DFT results

monoclinic BaSnS₂ (space group P2₁/c), Sr-on-Ba substitution, 1 of 8 replaced by HSE06@PBE → theoretical widest band gap in the vicinity of the Fermi level 2.140 eV, theoretical highest occupied to lowest unoccupied eigenvalue gap 2.140 eV [observed: undoped BaSnS2 (monoclinic, P21/c): band gap 2.4 eV]
tetragonal Ge₅SiN₈ (space group I4̄) by LDA → theoretical widest band gap in the vicinity of the Fermi level 1.857 eV, theoretical highest occupied to lowest unoccupied eigenvalue gap 1.857 eV
tetragonal YBi₂O₄Cl (space group P4/mmm), Br-on-Cl substitution, 1 of 4 replaced by r2SCAN+rVV10 → theoretical widest band gap in the vicinity of the Fermi level 1.732 eV, theoretical highest occupied to lowest unoccupied eigenvalue gap 1.732 eV [observed: YBi2O4Cl (P4/mmm): optical gap 2.5 eV (from a Tauc plot that assumes an indirect gap, at an unstated temperature, by diffuse reflectance, on a powder)]
rhombohedral SnGe₃Se₂Te₂ (space group R3m), neutral vacant Se site (next to 3 Ge and 3 Sn), 32-atom simulation cell by vdW-DF-cx → theoretical widest band gap in the vicinity of the Fermi level 0.302 eV, theoretical highest occupied to lowest unoccupied eigenvalue gap 0.028 eV